Calculated properties

SnSrCs2Cl6 [P4/mmm] was studied in HSE06@PBE, where its calculated Eg^dir equals 2.134 eV.
delafossite CuYO2 [R-3m] (+1% uniaxial strain along [0001]) was studied in PBE+U, where its calculated Eg^dir equals 3.250 eV.
An ultrathin sheet of AlHO2 was studied in DFT-PBE, where its calculated Eg^dir equals 3.665 eV.
NaMg4LaSb4 [P2/m] was studied in DFT-r2SCAN, where its calculated Eg^dir equals 0.817 eV.
Al2YLaO6 [I-42m] (-3% biaxial strain in the (001) plane, other dimensions held) was studied in HSE06@PBE, where its calculated Eg^dir equals 5.315 eV.
AlIn2ScO6 [R3] was studied in B3LYP, where its calculated Eg^dir equals 5.031 eV.
Within PBE0, ordered In0.5Al0.5N [P3m1] (+1.6% biaxial strain in the (0001) plane) is found to have a calculated Eg^dir of 2.786 eV. Measurements on In0.5Al0.5N (alloy, wurtzite, P63mc) find an optical gap of 2.56 eV (film, sputtered on sapphire, degenerate n-type 10^20-10^21 cm-3, Burstein-Moss shifted).
Within DFT (LDA), ordered ZnTe0.75Se0.25 [P-43m] is found to have a calculated Eg^dir of 1.040 eV.
germanium difluoride [Pnma] (+1.5% biaxial strain in the (001) plane, other dimensions held) was studied in PBE0@PBE, where its calculated Eg^dir equals 6.331 eV.
RbYTe2 [P63/mmc] was studied in DFT-PBEsol, where its calculated Eg^dir equals 2.031 eV.
GeSi5N8 [Pm] (+1.12% shear strain between [001] and [010]) was studied in DFT-PBEsol, where its calculated Eg^dir equals 4.094 eV.
Within PBE0, SnTiSr2O6 [P4/mmm] is found to have a calculated Eg^dir of 4.497 eV.
Within HSE06@PBE, laffittite (HgAgAsS3) (-0.8% biaxial strain in the (010) plane) is found to have a calculated Eg^dir of 2.196 eV. When unstrained HgAgAsS3 (Cc) is measured, the band gap is 1.9 eV (powder).
2H-AgCoO2 [P63/mmc] (+2.25% biaxial strain in the (0001) plane) was studied in DFT-HSE06 (remark: doubtful: the step to a band edge, which was taken from another method's bands, may not hold here), where its calculated Eg^dir equals 2.974 eV.
Mo2S2SeTe [P3m1] (+3% biaxial strain in the (0001) plane) was studied in HSE06@PBE, where its calculated Eg^dir equals 1.496 eV.
Within GFN1-xTB (tight binding), WSSe [R3m] is found to have a calculated Eg^dir of 2.137 eV. In experiments on WSSe (alloy, P63/mmc), the optical gap is 1.77 eV (1 layer, micro-photoluminescence peak).